DFT results

With DFT (PBEsol), we obtain for ordered Ta0.25Nb0.75As0.25P0.75 (Cm) (+1% isotropic strain within the (001) plane) a cell volume per atom of 16.1 Å³ per atom.
Calculations on a sheet of NbSe2 (+1.5% uniaxial strain in its plane, at right angles to a shortest lattice vector) with GFN1-xTB (tight binding) (remark: without LO-TO splitting) yield a maximum zone-center phonon frequency (no LO-TO splitting) of 264 cm-1.
Calculations on CuSnO2 (P4mm) with PBE+D3(BJ) yield a lowest optical-branch frequency at the BZ center (negative for an imaginary mode) of 148.1 cm-1.
With PBE+D3(BJ), we obtain for WMoS2Te2 (P-6m2) (+0.5% uniaxial strain along [0001]) (remark: without LO-TO splitting) a maximum zone-center phonon frequency (no LO-TO splitting) of 432 cm-1.
Calculations on LaSc3 (Fm-3m) with DFT (PBE) yield a N(E) within ~0.2 eV of E_F of 1.647 states/eV per atom, an average Fermi velocity of 2.325 10⁵ m/s, a VRH shear modulus G of 17.13 GPa, an E_VRH of 45.70 GPa, a second-order elastic constant C11 of 50.40 GPa and a second-order elastic constant C12 of 43.61 GPa.
With DFT (PBE), we obtain for SnZnCdO4 (Pmc21) (P = 16 GPa) an effective mass of electrons of 0.18 m_0.
Experiment gives NiSi2 (Fm-3m) a volume of 13.17 Å³/atom (diffraction). Calculations on nickel disilicide (Fm-3m) with DFT (PBEsol) yield a cell volume per atom of 13.1 Å³ per atom.
Calculations on a sheet of GeS with HSEsol yield an electron affinity χ of 3.09 eV.
Calculations on In7P4As2Sb (Cm) with SevenNet-l3i5 (machine-learned potential) yield a lowest optical-branch frequency at the BZ center (negative for an imaginary mode) of 40.88 cm-1.
With DFT (PBEsol), we obtain for TaHfGeO6 (Imm2) (P = 15 GPa) a cell volume per atom of 9.6 Å³ per atom.
Calculations on Hf3Se4Te2 (P3m1) with optB88-vdW yield a cell volume per atom of 27.5 Å³ per atom.
With PET-MAD-S 1.6 (machine-learned potential), we obtain for ZnLiC12 (P6/mmm) an E_form of -0.01 eV atom⁻¹.